Computed values

r²SCAN+rVV10 run on CuCdAlTe3 [#8] finished: density = 5.52 g/cm3, energy relative to competing phases = 16 meV atom⁻¹, energy of cohesion = 3.21 eV atom⁻¹
DD-r²SCANH run on Be5CO5 [#8] finished: lowest direct band-to-band transition energy minus band gap in DD-r2SCANH = 0.00 eV
r2SCAN run on Cu2InSeS2 [#9] finished: G = 23 GPa, Young's modulus of elasticity = 63 GPa
r2SCAN run on MnFeRu2Ga2(0001) surface [#164] finished: surface energy = 1.8 J m-2
r²SCAN+rVV10 run on In2C3Te3 [#156] finished: density = 5.39 g/cm3, energy relative to competing phases = 33 meV atom⁻¹, energy of cohesion = 4.72 eV atom⁻¹
r2SCAN run on Zr3S4 [R3m], no spin finished: enthalpy of formation = -1.7 eV atom⁻¹
HSE06 run on LaAlO3 [#74], temperature: 300, grain: 20 finished: κL along c at 300 K (HSE06, phonon BTE) = 10.41 W/(m·K) [experiment: LaAlO3 (R-3c): thermal conductivity 0.32 W/(cm K), or 32 W/(m K) (single crystal, substrate at superconducting YBCO bolometer operating temperature)]
r2SCAN run on LiMoN2 [#160] (remark: the magnetic order is undecided) finished: maximum magnetic moment on an individual atom = 0.10 μB, spontaneous magnetization = 0.08 T, magnitude of the spin polarization at the Fermi level = 29 %, energy by which FM order is favored over the best competing order = 3.2 meV per magnetic atom
r²SCAN+rVV10 run on LiGa2AlTe3 [#13] finished: G = 19 GPa, Young's modulus of elasticity = 49 GPa
r²SCAN+rVV10 run on ZnB4N4 [#164] finished: enthalpy of formation = -1.2 eV atom⁻¹
r2SCAN run on SrZn2N2(10-11) surface [#164] finished: surface energy = 0.9 J m-2
r²SCAN+U run on TiVO2 [#57] finished: magnetization M = 0.0 μB/atom
r2SCAN run on ZrGeSi [Cmcm] finished: mean atomic volume = 18 Å3/atom
HSE06, on the structure from r²SCAN run on wurtzite GaN [#186] finished: ion-clamped dielectric constant from the HSE06 hybrid functional = 5.13 [experiment: electronic permittivity 5.35 (hexagonal, 298 K)]
r²SCAN, at 300 K with vibrations run on Ca2Al3O6 [#217] finished: equilibrium volume at 300 K (r2SCAN + phonons) = 16.64 Å3/atom
r2SCAN run on Ni6Fe3S8 [#166] finished: G = 40 GPa, Young's modulus of elasticity = 104 GPa
r2SCAN run on MnSiN2 [#92] finished: mean atomic volume = 11 Å3/atom [experiment: MnSiN2 (Pna21): volume 10.83 Å³/atom (diffraction)]
HSE06 run on BaPdF4 [I4/mcm] finished: calculated smallest valence-to-conduction band separation at the same k-point = 3.79 eV, calculated energy gap including spin-orbit interaction = 3.76 eV
r2SCAN run on RbB2AsO6 [#122] finished: bulk modulus = 80 GPa
r²SCAN+U run on LuCu6Ta7O22(10-1) surface [#13] (remark: may be polar) finished: surface energy = 1.2 J m-2
G0W0 from r²SCAN run on Y3Se4 [#221], start: r²SCAN finished: excited-electron lifetime at 2 eV from one-shot GW = 4.9 fs, inelastic mean free path of electrons at 2 eV from one-shot GW = 3.0 nm, hot-hole lifetime at 2 eV (G0W0) = 17.3 fs, hot-hole inelastic mean free path λh at 2 eV from one-shot GW = 6.8 nm, inelastic mean free path of electrons at 5 eV from one-shot GW = 1.1 nm
r2SCAN run on CaFeO3 [#62] finished: mean atomic volume = 11 Å3/atom
r2SCAN run on LiAlSi2N4 [#7] finished: enthalpy of formation = -1.4 eV atom⁻¹
revTPSS run on FeNi3B2 [#42] finished: mean atomic volume = 9 Å3/atom